DFT results

- Rb4Ge(P2Se6)2 (space group Pca21): DFT-PBE a 14.986 Å, b 7.515 Å, unit cell dimension c 24.976 Å; vs experimental value: a = 14.188, b = 7.357, c = 24.291 Å (293 K, diffraction, on the paper's own axes)
- chalcopyrite silver thiogallate (space group #122): PBE0 (remark: the highest of several in any direction) Γ-point LO phonon wavenumber 397 1/cm